Computed values

Crystal & Space group & System & Theory & Remark & Result & measured \\
\hline
K$_2$NaNF$_6$ & Fm-3m, no. 225 & - & r2SCAN+D3(BJ) & - & theoretical E$_g$^dir 3.327 eV & - \\
La$_2$SnBr$_2$ & R-3m, no. 166 & under biaxial strain of +1% in the (0001) plane & PBEsol+D3 & doubtful: the gap is so narrow that the bands may be crossed or inverted & theoretical E$_g$^dir 0.358 eV & - \\
C$_5$FeO$_5$ & C2/c, no. 15 & under biaxial strain of +2% in the (001) plane & evGW0@r2SCAN & - & theoretical E$_g$^dir 6.880 eV & - \\
MgZnS$_2$ & Pmc2$_1$, no. 26 & - & LDA & - & theoretical E$_g$^dir 2.443 eV & - \\
BiNbO$_4$ & Cmc2$_1$, no. 36 & uniaxial strain ∥ [100]: -2% & HSE & - & theoretical E$_g$^dir 4.016 eV; strain energy per atom 4.842 meV/atom; uniaxial tensile stress (negative in compression) -5.437 GPa & unstrained BiNbO4 (P-1): band gap 3.36 eV (powder, diffuse reflectance) \\
C$_{14}$H$_8$Se$_2$ & P2$_1$/c, no. 14 & pressurized to 1.5 GPa & HSE06+D3 & - & theoretical E$_g$^dir 3.128 eV & - \\
AlInB$_8$P$_6$Sb$_4$ & Pm, no. 6 & uniaxial strain ∥ [010]: +1% & M06-SX & - & theoretical E$_g$^dir 1.019 eV & - \\
HfSn$_4$S$_4$Se$_6$ & P3m1, no. 156 & under biaxial strain of -1% in the (0001) plane & evGW@r2SCAN & - & theoretical E$_g$^dir 1.807 eV; median optical transition energy E$_{med}$ 5.788 eV & - \\
Mg$_2$PbSe$_2$Te & Cmc2$_1$, no. 36 & - & LMBJ & - & theoretical E$_g$^dir 2.302 eV & - \\
CsSbN$_2$ & Fd-3m, no. 227 & pressurized to 2 GPa & LC-ωPBE & - & theoretical E$_g$^dir 7.429 eV & - \\
BiAgSe$_2$ & P-42$_1$m, no. 113 & - & HSE & - & theoretical E$_g$^dir 1.039 eV & - \\
Cd$_2$InSbO$_6$ & R3, no. 146 & uniaxial strain ∥ [0001]: +2.25% & sX-LDA & - & theoretical E$_g$^dir 2.156 eV & - \\
HfPtS$_3$Te & P3m1, no. 156 & uniaxial strain ∥ [0001]: +1.5% & rev-vdW-DF2 & - & theoretical E$_g$^dir 0.855 eV & - \\
TlLi$_2$BiCl$_6$ & R-3, no. 148 & pressurized to 0.5 GPa & SCAN0 & - & theoretical E$_g$^dir 5.080 eV & - \\
H$_6$InGaN$_2$F$_6$ & Cm, no. 8 & under biaxial strain of -1% in the (001) plane & LDA & - & theoretical E$_g$^dir 4.721 eV & - \\
K2CP2 & I4/mmm & - & GGA-PBEsol & - & theoretical E$_g$^dir 1.732 eV & - \\